Crystal; Symmetry; System; Functional; Remark; Magnetic moment [μB per atom]; measured
Ta-Nb-Mo-Co compound TaNb2MoCo8; P-4m2, No. 115; -; rev-vdW-DF2; -; 0.16; -
Na3YV2O8 (sodium yttrium vanadium oxide); P-3m1, No. 164; -; PBE+U; -; 0.00; -
MnI2 (manganese iodide); -; free-standing 2D crystal, uniaxial Δa/a0 = +1%, with a the shortest lattice vector; DFT-PBEsol; -; 0.00; -
AgMnZrO4 (silver manganese zirconium oxide); Imma, No. 74; -; PBE+U; -; 0.00; -
CdMnTe2 (cadmium manganese telluride); R3m, No. 160; -; DFT (LDA); not the ground state; 1.25; -
ZnMn2Se4 (zinc manganese selenide); Fd-3m, No. 227; (001) biaxial strain, ε∥ = +2.4%, ε⊥ = 0; DFT-PBE; -; 1.14; -
LiCoPO4; R-3, No. 148; -; revPBE; -; 0.43; LiCoPO4 (olivine, orthorhombic, Pnma): saturation moment per atom 0.5143 μB (along b, pulsed-field magnetization)
H2FeO2; -; free-standing 2D crystal; DFT-PBEsol; -; 0.80; -
GdB3O6; C2/c, No. 15; -; DFT-PBEsol; -; 0.70; -
antifluorite K2ReCl6; -; -; DFT-PBE; not the ground state; 0.33; -
CoPd5Br2 (cobalt palladium bromide); -; free-standing 2D crystal, using the CoPd5I2 cell parameters; DFT-HSE06; -; 0.62; -
BaMn2SbBi; P3m1, No. 156; using the CaMn2SbBi cell parameters; RPBE; -; 0.00; -
CaAgCrF6 (calcium silver chromium fluoride); P-31c, No. 163; -; DFT-r2SCAN; -; 0.33; -
Gd-Cu-In compound Gd3Cu8In; P63/mmc, No. 194; -; PBE+U; -; 1.89; -
Ni4SiGeO8; F-43m, No. 216; ε_biax = -4.5% in the (001) plane; mBJ; -; 0.57; -
Ag-Cu-Co-Sn compound Ag3CuCo2Sn2; Amm2, No. 38; -; DFT-PBEsol; -; 0.31; -